Benchmark for CsGaS2-mC16

Volume. Calculations give 31.58 Å³/atom with r2SCAN meta-GGA, 32.47 Å³/atom with HSE06 hybrid DFT, 30.23 Å³/atom with GGA-PBEsol, 30.64 Å³/atom with PET-OMat-S+D3(BJ) (machine-learned potential), 28.53 Å³/atom with DFT-LDA, 33.14 Å³/atom with GGA-PBE, 30.18 Å³/atom with PET-OMAD-S (machine-learned potential), 33.13 Å³/atom with MACE-MPA-0 (machine-learned potential), 30 Å³/atom with vdW-DF3-opt2, 36.39 Å³/atom with RPBE, 32.12 Å³/atom with PBE+D3, 31.38 Å³/atom with PBE+D4, 29.33 Å³/atom with HSE06+D3 and 30.72 Å³/atom with MACE-MPA-0+D3(BJ) (machine-learned potential). Measurements give 30.83 Å³/atom (diffraction).